Computed values

| Formula | Space group | Case | Method | Volume [Å^3/atom] | expt. |
|---|---|---|---|---|---|
| BaIrO3 (barium iridate) | P63/mmc | - | DFT-PBEsol | 14.4 | BaIrO3 (Pm-3m): volume 13.79 Å³/atom (diffraction) |
| AuRuY | Imma | - | PET-OMat-S (machine-learned potential) | 19.3 | - |
| GaW2C | R3m | - | SOGGA11 | 13.6 | - |
| SnAl2CdO6 | P-3m1 | - | r2SCAN+D3(BJ) | 11.5 | - |
| double perovskite Ba2MgWO6 | Fm-3m | - | DFT-r2SCAN | 13.4 | volume 13.35 Å³/atom (diffraction) |
| Al3NiPt2 | P-4m2 | at 16 GPa | DFT-PBEsol | 15.0 | - |
| SrC4O4 | I41/amd | - | DFT-PBEsol | 15.0 | - |
| beta-brass (ZnCu) | - | -0.75% (111) biaxial strain | WC | 12.3 | unstrained ZnCu (Pm-3m): volume 12.77 Å³/atom (diffraction) |
| In4IrSc5 | P4/mmm | -0.5% (001) biaxial strain | DFT-PBEsol | 20.5 | - |
| Sn3Zn2Pb3S8 | Cm | - | PET-OMAD-S (machine-learned potential) | 22.5 | - |
| SnGa2Rh2 | P-3m1 | - | DFT-HSE06 | 16.8 | - |
| LaSO | Cmce | - | PBEsol+D3(BJ) | 18.5 | volume 19.43 Å³/atom (diffraction) |
| PbCdP2 | P-4m2 | - | BLYP | 30.1 | - |
| Fe6InSb | P4/mmm | +3.6% biaxial strain in the (001) plane | DFT-PBEsol | 13.3 | - |
| Nb3Si2 | P4/mbm | - | DFT-HSE06 | 15.7 | - |
| Pd9VTa2 | P4/mmm | - | DFT-PBEsol | 14.8 | - |
| CuNaSe | Cmme | -2% (001) biaxial strain | AM05 | 25.1 | unstrained CuNaSe (P4/nmm): volume 19.11 Å³/atom (diffraction) |
| Al5Co4Ta | P4/mmm | +1% (001) biaxial strain | MACE-MPA-0 (machine-learned potential) | 12.7 | - |
| Al2Cu3CoHf2 | P3m1 | - | DFT-HSE06 | 14.9 | - |
| GeBi2S2Te2 | Pmm2 | at 2 GPa | DFT-PBEsol | 27.6 | - |
| C18H22Al2O4Se2 | P-1 | at 1 GPa | PET-OMat-S+D3(BJ) (machine-learned potential) | 9.9 | C18H22Al2O4Se2 (P-1) at ambient pressure: volume 11.39 Å³/atom (163 K, diffraction) |
| Cu2AgAsSe4 | P-42m | - | DFT-PBEsol | 19.9 | - |
| Bi2AsSeCl | I-4m2 | at 0.5 GPa | TPSS | 27.5 | - |
| AgLuO2 | P63/mmc | - | DFT-HSE06 | 15.9 | - |